First-principles data

PBEsol run on TiCr2AlC2 in P6_3/mmc, #194 finished: volume = 10.6 Å³/atom
HSE06 run on TlSbF6 in R-3m, #166, starting from the R-3m structure finished: volume = 18.1 Å³/atom
LDA run on Br in I4/mmm finished: volume = 26.4 Å³/atom; vs experimental value: Br (Cmce): volume 32.25 Å³/atom (80 K, diffraction)
HSE06 run on BaPtSi3 in I4mm, #107, -4.5% biaxial strain parallel to (001) finished: volume = 18.3 Å³/atom
r2SCAN run on AgAlTe2 in Pna2_1, #33 finished: volume = 30.8 Å³/atom; vs experimental value: AgAlTe2 (I-42d): volume 29.31 Å³/atom (diffraction)
PBEsol run on InN in P4_2/mnm, #136, -0.5% biaxial strain parallel to (001) finished: volume = 16.0 Å³/atom; vs experimental value: unstrained InN (P63mc): volume 15.39 Å³/atom (diffraction)
r2SCAN+rVV10+SOC run on Pd3In2Sn3 in R-3m, at 20 GPa finished: volume = 17.3 Å³/atom
PBEsol run on Ni3In in P63/mmc, +1.5% biaxial strain in the (0001) plane finished: volume = 12.7 Å³/atom
r2SCAN run on BaCu2AlS4 in I-42m, #121 finished: volume = 21.0 Å³/atom
PBEsol run on PdSn3P4 in Pc, #7 finished: volume = 24.0 Å³/atom
GFN1-xTB (tight binding) run on Ga2AlAs3 in Cm, #8 finished: volume = 23.2 Å³/atom
GFN1-xTB (tight binding) run on Pd2Cu13 in P-1, #2 finished: volume = 13.9 Å³/atom